Task: estimate the r²SCAN result for Sr2Cr3As2O2 (I-4m2) (ε_biax = -3% in the (001) plane, all other strains zero).
Answer: N(E) within ~0.2 eV of E_F 0.340 states/eV per atom, degree of spin polarisation around E_F 26.01 %, maximum spin magnetic moment on a single atom 3.188 μ_B, E_strained − E_unstrained 25.51 meV atom⁻¹ and direction-averaged in-plane stress σ_ip (positive for tension) -8.618 GPa
Experimentally, unstrained Sr2Cr3As2O2 (I4/mmm) has an ordered moment of 2.68 μB (for Cr, neutron powder diffraction).

Q: What does MS2 give for InAl2BN4 (P-42m)?
A: The calculated VBM–CBM gap is 2.18 eV.

Task: estimate the PET-OMat-S (machine-learned potential) result for Sc6As2PSe3 (C2/m) (+1.2% uniaxial strain along [100]).
Answer: average volume per atom 20.4 Å³/atom

Task: estimate the PET-OMAD-S (machine-learned potential) result for ScAgSe2 (P-3m1) (at 2 GPa).
Answer: isotropic average of the lattice thermal conductivity tensor at 300 K 1.284 W m-1 K-1, κ_lat ⊥ c at 300 K 1.402 W m-1 K-1, lattice thermal conductivity κ_L along c at 300 K 1.047 W m-1 K-1 and directionally averaged lattice thermal conductivity at 300 K without isotope scattering 1.287 W m-1 K-1